Crystal & Symmetry & System & Functional & Remark & Result & lab value \\
\hline
NbCoNiAl & F-43m & at 4.5 GPa & optB86b-vdW & - & net spin moment 0.2 μB/atom & - \\
W₄Mo₃ & R3m & - & EAM (force field) & - & lowest zone-center optical phonon frequency (negative if imaginary) 137.6 cm^-1 & - \\
ordered In₀.₂₅Ga₀.₇₅P₀.₇₅As₀.₂₅ & Amm2 & uniaxially strained by -1% along [001] & GFN1-xTB (tight binding) & - & strain-induced change in total energy 0.456 meV atom⁻¹; uniaxial stress (tension positive) -0.611 GPa & - \\
zircon-type HfSiO₄ & - & uniaxially strained by -1% along [110] & r2SCAN & - & average volume per atom 11 Å³ per atom & unstrained HfSiO4 (I41/amd): volume 10.73 Å³/atom (diffraction) \\
CrAs₂ & P6₃/mmc & - & SOGGA11 & - & shear modulus (VRH average) 43.43 GPa; Hill Young's modulus E_H 115.1 GPa; c11 132.8 GPa; c12 83.18 GPa; c13 71.65 GPa; c33 327.6 GPa & - \\
Cs₄Cu₃Ag & Pmm2 & (001)-plane biaxial strain: +2% & BEEF-vdW & doubtful & strain-induced change in total energy 1.776 meV atom⁻¹ & - \\
VCu₂ & Cmcm & fixed VAu₂ cell & HSE06 & doubtful: the cell isn't fully relaxed & net spin moment 0.0 μB/atom & - \\
MgO & P4₂/mnm & - & PET-OMat-S (machine-learned potential) & - & lowest zone-center optical phonon frequency (negative if imaginary) 101.9 cm^-1 & - \\
Ba₂Zn₂SiPb & Amm2 & - & AM05 & - & density of electronic states g(E) within roughly 0.4 eV on either side of the Fermi level 0.418 states/eV per atom & - \\
ScAgMo₂O₈ & I4̄m2 & at 7.5 gigapascals & HSE06 & - & calculated band-gap energy 2.2 eV & - \\
Mg₂Be₃STe₄ & R3m & - & r2SCAN+SOC & - & CBM effective mass 0.32 mₑ & - \\
Y₂GaSb₄ & P4̄m2 & - & r2SCAN & - & density of electronic states g(E) within roughly 0.2 eV on either side of the Fermi level 0.372 states/eV per atom & - \\
Ti3Pd2 & I4/mmm & - & PBEsol & - & c33 182.0 GPa; c44 82.89 GPa; Drude plasma energy ħω_p averaged over directions 3.714 eV; ħω_p,ab 4.102 eV; intraband plasma frequency ω_p (E ∥ c) 2.780 eV; directionally averaged resistivity–mean free path product 10.20 10⁻¹⁶ Ω m² & - \\
NbSeS₄ & C2/c & - & HSE06+D3(BJ) & doubtful: the cell and its end members may not have kept one structure & enthalpy of mixing ΔH_mix from the C2 end members SeS₂ and NbS₂ 174.3 meV atom⁻¹ & - \\
La2LuSnN & P4/mmm & - & PBEsol & - & average volume per atom 24 Å³ per atom & - \\
thortveitite-type Sc₂Ge₂O₇ & C2/m & (100)-plane biaxial strain: +0.75% & PBEsol & - & lowest zone-center optical phonon frequency (negative if imaginary) -62.61 cm^-1 & - \\
TiCuAl₆ & P4/mmm & - & PET-OMAD-S (machine-learned potential) & without LO-TO splitting & maximum zone-center phonon frequency (no LO-TO splitting) 345 cm^-1 & - \\
LuAg₂ & I4/mmm & - & PBEsol & - & density of electronic states g(E) within roughly 0.2 eV on either side of the Fermi level 0.340 states/eV per atom; average v_F 6.657 10⁵ m/s; Drude plasma energy ħω_p averaged over directions 4.964 eV; ħω_p,ab 5.141 eV; intraband plasma frequency ω_p (E ∥ c) 4.590 eV; directionally averaged resistivity–mean free path product 15.75 10⁻¹⁶ Ω m² & - \\
LaVO4 & P4/nbm & at 3 GPa & PBEsol & - & calculated band-gap energy 2.5 eV & LaVO4 (monoclinic monazite, P21/c) at ambient pressure: band gap 3.5 eV (powder) \\
ordered Al₁.₅Ga₀.₅NAs & Amm2 & - & r2SCAN+rVV10 & - & calculated band-gap energy 0.0 eV & - \\
Ge2STeSe2 & Cm & - & BEEF-vdW & doubtful: it relaxed to a cell whose proportions differ from the given one's by over 8% & E_form -0.2 eV atom⁻¹ & - \\
KAg2SbSe4 & I-42m & -1% biaxial strain in the (100) plane & r2SCAN & - & lowest zone-center optical phonon frequency (negative if imaginary) 27.83 cm^-1 & - \\
Hf₂CO & P4/nmm & - & HSE06 & - & calculated band-gap energy 0.0 eV & - \\
Cs₂SrCdBr₆ & Fm3̄m & - & PET-MAD-S 1.6 (machine-learned potential) & - & lowest zone-center optical phonon frequency (negative if imaginary) -53.28 cm^-1 & - \\
ordered Li₀.₅Na₀.₅NbSe₃ & Pmm2 & - & HISS & - & calculated band-gap energy 0.0 eV & - \\
Ru4SnN2O & P-6m2 & - & PBEsol & - & lowest zone-center optical phonon frequency (negative if imaginary) -80.84 cm^-1 & - \\
MgPt2Ga & P4/mmm & - & OFR2 & - & density of electronic states g(E) within roughly 0.2 eV on either side of the Fermi level 0.227 states/eV per atom & - \\
K₂CaI₃Br & Cm & - & r2SCAN & - & average volume per atom 39 Å³ per atom & - \\
Sr2Zn3Ge & Pmm2 & - & r2SCAN+D3(BJ) & - & average volume per atom 24 Å³ per atom & - \\
Ca₂La₂CuAgP₄ & Cm & - & r2SCAN+rVV10 & - & E_form -1.2 eV atom⁻¹ & - \\
Ba₂PtSe & R3̄m & - & vdW-DF-cx & - & average volume per atom 34 Å³ per atom & - \\
LiYTe2 & I41/amd & - & PET-OMat-S (machine-learned potential) & - & lowest zone-center optical phonon frequency (negative if imaginary) 47.79 cm^-1 & - \\